In the lab, C6H4BrNO (P21/c) at ambient pressure shows a volume of 12.52 Å³/atom (290 K, diffraction). Calculations on C6H4BrNO (space group P21/c, #14) (6 GPa) with MACE-MPA-0+D3(BJ) (machine-learned potential) yield a volume per atom of 10.3 Å^3/atom. With EAM (force field), we obtain for TaTiAl10 (space group R-3, #148) (-1.5% biaxial strain parallel to (11-20), zero out-of-plane strain) (remark: doubtful: it relaxed to a cell whose proportions differ from the given one's by over 8%) a strain energy of 3.425 meV/atom and a ⟨σ_∥⟩ (tension positive) of -2.230 GPa. Calculations on AgGaSO (space group Pc) (P1 order with 50% unlike pairs) with r²SCAN+D4 yield a CBM effective mass of 0.19 mₑ. Calculations on In4SiO8 (space group C2/m, #12) (16 GPa) with mBJ yield a CBM effective mass of 0.32 mₑ. Calculations on C18H10Cl2O2S2 (space group P-1, #2) ([100] axis strained uniaxially by -3.6%) with rVV10 (remark: doubtful) yield a CBM effective mass of 5.76 mₑ. Calculations on GdPd2Sn3 (space group Pbcm, #57) with PBE+U yield a maximum spin magnetic moment on a single atom of 6.950 μB. Calculations on cubic perovskite RbMgF3 (space group Pm-3m) with r2SCAN meta-GGA yield a theoretical band-gap energy of 8.34 eV. With evGW0@r²SCAN, we obtain for Be2ZnSe2Te (space group I-4m2, #119) a theoretical band-gap energy of 3.32 eV.